We ran a Pourbaix diagram (r2SCAN+D4, with tabulated energies of ions and oxides) on RhSbSe (space group Pca21) (pH: 7, window: potential) and found that its largest driving force to decompose in water at pH 7 from −0.7 to 0 V is 0.35 eV per atom, its largest share of its atoms other than O and H that dissolve or leave as gas at pH 7 from −0.7 to 0 V is 33 %, its volume of the solids with oxygen that it turns into where it is least stable at pH 7 from −0.7 to 0 V, over its own is 0.0, its lowest potential at which it is stable in water of pH 7 is -0.17 V and its highest potential at which it is stable in water of pH 7 is 0.52 V.